Simulation summary

tetragonal CuTi2Zr (P4/mmm)
functional: r2SCAN meta-GGA
resistivity–mean free path product in the basal plane: 13.92 10⁻¹⁶ Ω m²
ρ × λ parallel to the c axis: 40.64 10⁻¹⁶ Ω m²

Pb (Im-3m)
functional: PET-OMAD-S (machine-learned potential)
mean atomic volume: 29.9 Å³ per atom
experimental value: Pb (Fm-3m): volume = 30.32 Å³/atom (diffraction)

La6LuScO2 (Fm-3m)
functional: MACE-MPA-0 (machine-learned potential)
G_H: 29.64 GPa
Young's modulus (Voigt–Reuss–Hill average): 75.18 GPa
elastic stiffness constant C11: 79.26 GPa
elastic stiffness constant C12: 41.43 GPa
elastic stiffness constant C44: 40.07 GPa
isotropic Poisson ratio (VRH): 0.268

hexagonal AlW2C (P63/mmc)
functional: DFT-LDA
density of states within about 0.2 eV of the Fermi energy: 0.593 states/eV per atom

trigonal CdNa2Se2 (P3m1)
functional: PET-OMAD-S (machine-learned potential)
remark: without LO-TO splitting
highest optical phonon frequency at Γ: 246 1/cm

MoSi2-type AlAu2, uniaxial [110] strain of -0.8%
functional: r²SCAN+D3(BJ)-ATM
computed bandgap: 0.00 eV
experimental value: unstrained AlAu2 (phase not stated): band gap = 0 eV (metallic, no gap)

NbWV4 (F-43m), on the lattice of MnWV4
functional: r2SCAN meta-GGA
mean NN distance: 2.593 angstrom
mean Nb-site bond distance (CN = 16): 2.907 angstrom

trigonal RbCs2Br3 (P-3m1)
functional: HSE06 hybrid DFT
formation energy from the elements: -1.95 eV/atom

tetragonal Ga2AgLiS4 (I-42m)
functional: GGA-PBEsol
mean atomic volume: 20.1 Å³ per atom

tetragonal ZnCuIr2 (P4mm), uniaxial [100] strain of +1.5%
functional: MACE-MPA-0 (machine-learned potential)
elastic strain energy: 2.584 meV atom⁻¹
axial stress under uniaxial loading (tensile positive): 3.902 GPa

trigonal In3Pd2Ni (P-3m1)
functional: HSE06 hybrid DFT
elastic stiffness constant C33: 221.5 GPa
elastic stiffness constant C44: 26.26 GPa
isotropic Poisson ratio (VRH): 0.381
v_L (polycrystal): 4.154 km/s
polycrystalline transverse sound velocity: 1.821 km/s
Debye temperature from elastic constants: 239.2 K

monoclinic NbTaCu2O6 (C2/m)
functional: MACE-MPA-0 (machine-learned potential)
formation energy from the elements: -2.14 eV/atom